Simulation summary

Task: estimate the r²SCAN+rVV10 result for Mg3 O8 V2 (Cmce) ((100) in-plane biaxial strain of +0.5%).
Answer: average volume per atom 11.0 Å³ per atom

Task: estimate the AM05 result for Hf1 N4 Sc3 (Cmmm).
Answer: mean density of states in a window of roughly ±0.2 eV centred on E$_{F}$ 0.145 states/eV per atom

Q: What does rVV10 give for NdHI2 (P63/mmc)?
A: The average volume per atom is 28.7 Å³ per atom.

Task: estimate the PBEsol+DMFT result for P3 Rh4 Y1 (P4/mmm) (constrained to the CaRh$_{4}$P$_{3}$ lattice).
Answer: computed E$_{gap}$ 0.00 eV

Q: What does DFT (r2SCAN) give for MnAu5 (P-62m)?
A: The average volume per atom is 17.2 Å³ per atom.

Q: What does vdW-DF-cx give for C1 Hf3 N3 Zr1 (Pm$\bar{3}$m)?
A: The mean density of states in a window of roughly ±0.2 eV centred on E$_{F}$ is 0.280 states/eV per atom.

Q: What does PBEsol+D3(BJ) give for SrMg2As2O8 (R-3)?
A: The enthalpy of formation is -2.15 eV/atom.

Q: What does PET-MAD-S 1.6 (machine-learned potential) give for Al4 As1 Sb3 (P$\bar{4}$m2) (+2% strain applied along the [100] axis)?
A: The average lattice thermal conductivity at 300 K is 33.75 W/mK, the in-plane (⊥ c) lattice thermal conductivity at 300 K is 36.66 W/mK, the c-axis lattice thermal conductivity at 300 K is 27.92 W/mK and the average lattice thermal conductivity of the isotopically pure crystal at 300 K is 34.62 W/mK.

Q: What does SOGGA give for Ge2 Mn1 Se4 (R$\bar{3}$m) (under 3 GPa)?
A: The mean density of states in a window of roughly ±0.2 eV centred on E$_{F}$ is 0.456 states/eV per atom, the spin polarisation in the vicinity of the Fermi level is 31.87 % and the largest atomic spin magnetic moment is 3.397 Bohr magnetons.

Task: estimate the MACE-MPA-0 (machine-learned potential) result for Cd1 Pt6 Rh3 Zn2 (C2/m).
Answer: G$_{H}$ 78.51 GPa, VRH-averaged elastic modulus E 210.0 GPa, frequency of the highest optical mode at Γ in the computed cell 204.3 cm^-1, E$_{mix}$ (ref. RhPt$_{2}$Zn and RhPt$_{2}$Cd, both Cmmm) 3.392 meV/atom, Poisson's ratio (Voigt–Reuss–Hill average) 0.338 and longitudinal wave velocity of the polycrystalline aggregate 4.506 km s⁻¹

Task: estimate the DFT (r2SCAN) result for Sc3Al4Ge2 (P-62m).
Answer: ρ(300 K) 76.0 micro-ohm cm

Task: estimate the hybrid DFT (HSE06) result for AlB2-type CaSi$_{2}$ (P6/mmm) (under 5 GPa) (remark: without LO-TO splitting).
Answer: ω$_{max}$(Γ) 478 cm^-1
In the lab, CaSi2 (layered Zintl phase, R-3m) at ambient pressure shows a highest zone-centre phonon of 415 cm⁻¹ (powder, Raman spectroscopy).